DFT results

Task: estimate the r²SCAN result for BiCr$_3$Na$_2$O$_8$ (space group R$\bar{3}$m).
Answer: magnetic moment 0.0 μB per atom

Q: What does PBEsol give for an ultrathin sheet of VSeTe (uniaxial strain of +3% parallel to the shortest primitive vector, no Poisson relaxation) (remark: doubtful: the gap is so narrow that the bands may be inverted)?
A: The hole mass (harmonic mean over directions) is 0.907 m_e.

Task: estimate the HSE06@PBE result for wurtzite AlSb (biaxially strained by +1% in the (0001) plane, cell otherwise fixed).
Answer: theoretical band gap 1.4 eV
As measured, unstrained AlSb (phase not stated) has a band gap of 1.65 eV (77 K, indirect).

Q: What does PBEsol give for Hf3Zr3N4O6 (space group Cm)?
A: The formation energy is -2.8 eV per atom.

Q: What does r2SCAN+rVV10 give for GeAs$_2$S$_2$Te$_2$ (space group R3m) (remark: doubtful: it includes the strain energy of another functional's geometry)?
A: The formation energy is 0.1 eV per atom.

Task: estimate the PBE result for α-Sn (space group Fd$\bar{3}$m).
Answer: density of states within about 0.2 eV of the Fermi level 0.088 states/eV per atom

Q: What does PBEsol give for L12 NiFe$_3$ (under biaxial strain of -1.2% in the (111) plane) (remark: doubtful)?
A: The mean Fermi velocity is 2.424 10⁵ m/s and the energy relative to the unstrained cell is 4.410 meV/atom.

Task: estimate the PBE result for w-BN.
Answer: lowest optical phonon at the zone centre (negative if imaginary) 472.5 cm⁻¹

Task: estimate the SevenNet-l3i5 (machine-learned potential) result for VCo$_2$Li$_3$O$_6$ (space group C2/m) (uniaxially strained by -3% along [010]).
Answer: volume 9 Å³ per atom

Task: estimate the LDA result for Ge$_4$Sb$_3$Br$_3$ (space group P2$_1$/m) (remark: doubtful: it includes the strain energy of another functional's geometry).
Answer: formation energy -0.1 eV per atom

Q: What does PET-OMat-S+D3(BJ) (machine-learned potential) give for β-InSe (at p = 2 GPa)?
A: The shear modulus (Hill average) is 18.64 GPa, the Young's modulus (Hill average) is 48.91 GPa, the elastic constant C11 is 73.72 GPa, the elastic constant C12 is 32.18 GPa, the elastic constant C13 is 24.29 GPa and the elastic constant C33 is 80.98 GPa.

Q: What does PBEsol give for PbPd$_2$Y$_2$ (space group P4/mbm)?
A: The volume is 22 Å³ per atom.
As measured, it has a volume of 21.95 Å³/atom (diffraction).

Q: What does r²SCAN give for Al$_3$As$_2$Sb (space group P3m1)?
A: The electron effective mass is 0.21 electron masses.

Task: estimate the PET-OMAD-S (machine-learned potential) result for SnCuAuAg (space group P3m1).
Answer: formation energy 0.1 eV per atom

Q: What does MS2 give for Pb$_5$Sn (space group I$\bar{4}$m2) (at p = 1 GPa)?
A: The theoretical band gap is 0.0 eV.

Task: estimate the GW (G0W0@PBE) result for ZrBaO$_3$ (space group P4mm) (at the lattice parameters of BaTiO$_3$).
Answer: theoretical smallest direct gap 4.877 eV
As measured, unstrained ZrBaO3 (cubic perovskite, Pm-3m) has a smallest direct gap of 4.86 eV (UV-visible transmittance).

Task: estimate the SevenNet-l3i5 (machine-learned potential) result for L12 InAg$_3$.
Answer: shear modulus (Hill average) 8.62 GPa, Young's modulus (Hill average) 24.96 GPa, elastic constant C11 92.12 GPa, elastic constant C12 71.18 GPa, elastic constant C44 7.57 GPa and Poisson's ratio (Hill average) 0.447
Experiment gives InAg3 (alloy, P63/mmc) a Young's modulus of 82.3 GPa (303 K, nanoindentation).

Q: What does WC give for NaSnSb (space group P4/nmm) (remark: doubtful)?
A: The density of states within about 0.2 eV of the Fermi level is 0.388 states/eV per atom.

Task: estimate the SCAN result for Ga$_4$NPAs$_2$ (space group Amm2) (ordering with Imm2 symmetry, 50% of pairs unlike) (remark: doubtful).
Answer: density of states within about 0.4 eV of the Fermi level 0.085 states/eV per atom

Q: What does PBE give for NiPtRu$_2$ (space group P3m1)?
A: The volume is 14 Å³ per atom.

Task: estimate the PBE result for HfTiCN (space group P4/mmm).
Answer: lowest optical phonon at the zone centre (negative if imaginary) 214.0 cm⁻¹

Task: estimate the PBE+D3(BJ) result for VMoS$_4$ (space group P$\bar{6}$m2).
Answer: volume 17 Å³ per atom

Q: What does r²SCAN give for Mo3CrN4 (space group P-3m1) (P3m1 order with 12% unlike pairs)?
A: The density of states within about 0.4 eV of the Fermi level is 0.553 states/eV per atom.

Q: What does PBEsol+D3 give for AlBN$_2$ (space group P$\bar{4}$m2) (under biaxial strain of +1% in the (100) plane)?
A: The electron effective mass is 0.42 electron masses.